First-principles data

## TiSiC2 (P3m1), ε_[0001] = -2%, uniaxial
HSE06 results
theoretical band gap: 2.01 eV

## B1 aluminum nitride, biaxially strained by -2% in the (001) plane
GW (G₀W₀@LDA) results
theoretical smallest direct gap: 7.184 eV
lab value: AlN (F-43m): smallest direct gap = 5.93 eV (film, spectroscopic ellipsometry)

## Sn3SeO6 (P-1), +1.6% biaxial strain in the (001) plane
rev-vdW-DF2 results
volume: 16.6 Å³/atom

## MoW2S6, 2D slab
PBEsol results
mean in-plane Young's modulus of the sheet: 143.2 N/m

## Ag5Cl3I2 (Immm), biaxially strained by +2% in the (001) plane
GFN1-xTB (tight binding) results
volume: 24.9 Å³/atom

## InGaNAs (R3m), biaxially strained by -1.2% in the (0001) plane
PET-MAD-S 1.6 (machine-learned potential) results
energy relative to the unstrained cell: 1.595 meV/atom
mean in-plane stress, positive in tension: -1.080 GPa

## As, sheet, +1% uniaxial strain in its plane, at right angles to a shortest lattice vector
HSE06 results
theoretical band gap: 0.77 eV

## W2SeTe3 (P3m1), -1.2% uniaxial strain along [11-20]
AM05 results
theoretical smallest direct gap: 0.889 eV